r2SCAN gives potassium hexafluorotitanate [P6_3mc, #186] a position of the strongest Raman peak of 606 cm^-1, an area percentage of the strongest Raman peak of 42, a differential Raman cross section per unit volume of the strongest line of 52 ×10⁻⁹ per cm per sr, a combined scattering efficiency of all Raman-active modes of 120 ×10⁻⁹ per cm per sr and an average electronic dielectric constant of 2.19.
r²SCAN+rVV10 gives La3MgAlSe7 [P6_3, #173] (600 K) a 50% thermal conductivity accumulation frequency of 31 cm^-1 and a 90% thermal conductivity accumulation frequency of 94 cm^-1.
HSE06 + SOC gives electron carriers in Cs3ReO5 [Cmcm, #63] a thermopower at 300 K for a doping level of 1e+18 cm⁻³ of -619 μV K⁻¹, a thermopower at 300 K for a doping level of 1e+19 cm⁻³ of -422 μV K⁻¹, a thermopower at 300 K for a doping level of 1e+20 cm⁻³ of -233 μV K⁻¹ and a thermopower at 300 K for a doping level of 1e+21 cm⁻³ of -70 μV K⁻¹.
r2SCAN gives Ag4CdGe2S7 [Cc, #9] an average ħω_LO of 26 meV.
r²SCAN+rVV10 gives BiSbSe3 [Pnma, #62] (300 K) a phononic part of the thermal conductivity of 1.1 W m-1 K-1, a monoisotopic lattice thermal conductivity of 1.1 W m-1 K-1, a lattice contribution to the thermal conductivity with 100 nm grains of 0.89 W m-1 K-1, a lattice thermal diffusivity of 0.81 mm²/s, a CV per unit volume of 1.36 MJ/(m³ K) and a specific-heat-weighted anharmonic phonon linewidth in percent of frequency of 4.3. Measurements on BiSbSe3 (alloy, Pnma) find a thermal conductivity of 0.6 W/(m K) (300 K).
HSE06 + SOC gives electrons in Al2SbAs [P-4m2] a (S²σ/τ)_max at T = 300 K subject to abs(S) ≥ 100 μV/K of 1.7 ×10¹⁰ W/(m K² s) and a (S²σ/τ)_max at T = 600 K subject to abs(S) ≥ 100 μV/K of 9.9 ×10¹⁰ W/(m K² s).
HSE06 + SOC gives electrons in SnGeSi2 [I-42d] a thermopower at 600 K for a doping level of 1e+18 cm⁻³ of -581 μV K⁻¹, a thermopower at 600 K for a doping level of 1e+19 cm⁻³ of -386 μV K⁻¹, a thermopower at 600 K for a doping level of 1e+20 cm⁻³ of -211 μV K⁻¹ and a thermopower at 600 K for a doping level of 1e+21 cm⁻³ of -94 μV K⁻¹.
r2SCAN gives Heusler ScNi2Sn [Fm-3m, #225] a bulk resistivity at room temperature of 42 uOhm cm.
r²SCAN+rVV10 and r²SCAN gives gallium(II) sulfide [R-3m, #166] an average ħω_LO of 43 meV.
r2SCAN predicts that Cd2OS [I-42d, #122] (300 K) has a phononic part of the thermal conductivity of 5.2 W m-1 K-1, a monoisotopic lattice thermal conductivity of 5.3 W m-1 K-1, a lattice contribution to the thermal conductivity with 100 nm grains of 3.4 W m-1 K-1, a lattice thermal diffusivity of 2.9 mm²/s, a CV per unit volume of 1.82 MJ/(m³ K) and a specific-heat-weighted anharmonic phonon linewidth in percent of frequency of 1.3.
r2SCAN predicts that SrB4S7 [Pmn21] has a position of the strongest Raman peak of 353 cm^-1, an area percentage of the strongest Raman peak of 12, a differential Raman cross section per unit volume of the strongest line of 140 ×10⁻⁹ per cm per sr, a combined scattering efficiency of all Raman-active modes of 1100 ×10⁻⁹ per cm per sr and an average electronic dielectric constant of 5.92.
r²SCAN + SOC gives electron carriers in CH3CsN2O [P2_12_12_1, #19] a thermopower at 600 K for a doping level of 1e+18 cm⁻³ of -569 μV K⁻¹, a thermopower at 600 K for a doping level of 1e+19 cm⁻³ of -372 μV K⁻¹, a thermopower at 600 K for a doping level of 1e+20 cm⁻³ of -188 μV K⁻¹ and a thermopower at 600 K for a doping level of 1e+21 cm⁻³ of -73 μV K⁻¹.